{"compound": "Zn₂In", "space_group": "Cmcm", "method": "DFT-HSE06", "remark": "without LO-TO splitting", "highest zone-center phonon frequency [cm⁻¹]": 145}
{"compound": "PN₂Br₅", "space_group": "P1", "method": "rVV10", "bulk modulus [GPa]": 6}
{"compound": "BaPb₃O₄", "space_group": "I4mm", "method": "DFT-r2SCAN", "remark": "doubtful: two programs disagree under PBEsol", "lattice constant c [Å]": 9.982}
{"compound": "AgCuPbSiTe4", "space_group": "I-4", "method": "PET-OMat-S (machine-learned potential)", "elastic constant C44 [GPa]": 4.73, "Poisson's ratio (Hill average)": 0.437, "longitudinal speed of sound in a polycrystal [km/s]": 2.700, "transverse speed of sound in a polycrystal [km/s]": 0.902, "elastic Debye temperature [K]": 95.93}
{"compound": "dolomite-type BaB₂SnO₆", "system": "-1.5% equibiaxial strain in (0001)", "method": "r2SCAN+SOC", "energy relative to the unstrained cell [meV/atom]": 3.472, "mean in-plane stress, positive in tension [GPa]": -2.838}
{"compound": "stannite-type Cu₂CdSnTe₄", "system": "ε = +2.25% along [100], all other strain components zero", "method": "Hartree-Fock", "calculated band gap [eV]": 6.1}
{"compound": "ordered In₁.₅Ga₀.₅NAs", "space_group": "Cm", "method": "revM11", "calculated smallest direct gap [eV]": 4.221}
{"compound": "yttrium sulfide", "space_group": "R3̄", "method": "r2SCAN+rVV10", "volume [Å³ per atom]": 26, "observed": "Y2S3 (P21/m): volume = 23.57 Å³/atom (293 K, diffraction)"}
{"compound": "LuRhH₆", "space_group": "R3̄m", "method": "DFT (LDA)", "formation energy [eV per atom]": -0.5}
{"compound": "ordered Mg₀.₅Hg₀.₅SiAs₂", "space_group": "I4̄", "method": "PET-OMat-S (machine-learned potential)", "elastic constant C44 [GPa]": 40.57, "Poisson's ratio (Hill average)": 0.284, "longitudinal speed of sound in a polycrystal [km/s]": 4.444, "transverse speed of sound in a polycrystal [km/s]": 2.439, "elastic Debye temperature [K]": 278.8}
{"compound": "Ca₃PBrI₂", "space_group": "Pm", "method": "r2SCAN+SOC", "mean electron effective mass [electron masses]": 0.70}
{"compound": "ordered Ti₀.₅Zr₀.₅TaGe", "space_group": "I4mm", "method": "r2SCAN+SOC", "density of states within about 0.2 eV of the Fermi level [states/eV per atom]": 0.470}
{"compound": "Ca₃Zn₃S₅Se", "space_group": "P3m1", "method": "DFT-HSE06", "calculated band gap [eV]": 2.7}
{"compound": "titanium digermanide", "space_group": "I4/mmm", "method": "SevenNet-0 (machine-learned potential)", "volume [Å³ per atom]": 16, "observed": "TiGe2 (Fddd): volume = 15.97 Å³/atom (diffraction)"}
{"compound": "CuTaGe", "space_group": "I4/mmm", "method": "DFT-PBEsol", "bulk modulus [GPa]": 193}
{"compound": "ordered Si₀.₅Ge₀.₅", "space_group": "Iba2", "method": "HSE12s", "volume [Å³ per atom]": 19}
{"compound": "CaBi₂TiO₆", "space_group": "R3", "method": "DFT-r2SCAN", "formation energy [eV per atom]": -2.3}
{"compound": "LaIrP", "space_group": "P6₃/mmc", "method": "DFT-r2SCAN", "remark": "doubtful: the average over energy may be far from the value at the Fermi level itself, and can even change the other way", "density of states within about 0.2 eV of the Fermi level [states/eV per atom]": 0.795}
{"compound": "ZrS2", "space_group": "R-3m", "method": "evGW@r2SCAN", "calculated smallest direct gap [eV]": 2.802}
{"compound": "Hf₂Ti₂C", "space_group": "P3̄m1", "method": "DFT-r2SCAN", "density [g/cm³]": 9.045, "mean distance to the nearest neighbour [Å]": 2.483, "lattice constant a [Å]": 3.169, "lattice constant c [Å]": 9.809, "mean distance from the C site to its 6 nearest neighbours [Å]": 2.250}
{"compound": "GeSnO₃", "space_group": "R3̄", "system": "lattice fixed to that of CdSnO₃", "method": "DFT-HSE06", "calculated band gap [eV]": 2.0}
{"compound": "chalcopyrite lithium indium diselenide", "method": "SOGGA", "remark": "doubtful: it includes the strain energy of another functional's geometry", "formation energy [eV per atom]": -0.8}
{"compound": "Cd₅HgSe₄Te₂", "space_group": "P3m1", "system": "+4.5% [112̄0] uniaxial strain", "method": "DFT-r2SCAN", "energy relative to the unstrained cell [meV/atom]": 7.080, "uniaxial stress, positive in tension [GPa]": 1.595}
{"compound": "B11 TiAu", "space_group": "P4/nmm", "method": "optB88-vdW", "density of states within about 0.2 eV of the Fermi level [states/eV per atom]": 0.531, "mean Fermi velocity [10⁵ m/s]": 4.116}
{"compound": "HfTi₂B₆", "space_group": "P6/mmm", "method": "DFT-HSE06", "density of states within about 0.2 eV of the Fermi level [states/eV per atom]": 0.110}
{"compound": "Y₂AgAuTe", "space_group": "P6̄m2", "system": "at 1.5 gigapascals", "method": "DFT-HSE06", "calculated band gap [eV]": 0.0}
{"compound": "Ga₅N₄As", "space_group": "I4̄m2", "method": "DFT-r2SCAN", "density [g/cm³]": 6.022, "mean distance to the nearest neighbour [Å]": 2.019, "lattice constant a [Å]": 3.350, "lattice constant c [Å]": 23.56, "mean distance from the Ga site to its first shell of neighbours [Å]": 1.984}
{"compound": "CsAuCdTe₂", "space_group": "Cmme", "method": "DFT-HSE06", "formation energy [eV per atom]": -0.7}
{"compound": "LaAgCu₄", "space_group": "F4̄3m", "method": "r2SCAN+SOC", "formation energy [eV per atom]": -0.2}
{"compound": "HfMnAuRh", "space_group": "F4̄3m", "system": "lattice fixed to that of HfMnRuRh", "method": "DFT-r2SCAN", "net magnetic moment [μB per atom]": 1.1}
{"compound": "BaMg₂As₂O₈", "space_group": "R3̄", "system": "at 3 gigapascals", "method": "DFT-PBEsol", "remark": "without LO-TO splitting", "highest zone-center phonon frequency [cm⁻¹]": 893}
{"compound": "NbRh", "space_group": "P2₁/m", "method": "DFT-r2SCAN", "volume [Å³ per atom]": 16, "observed": "NbRh (P4/mmm): volume = 15.38 Å³/atom (diffraction)"}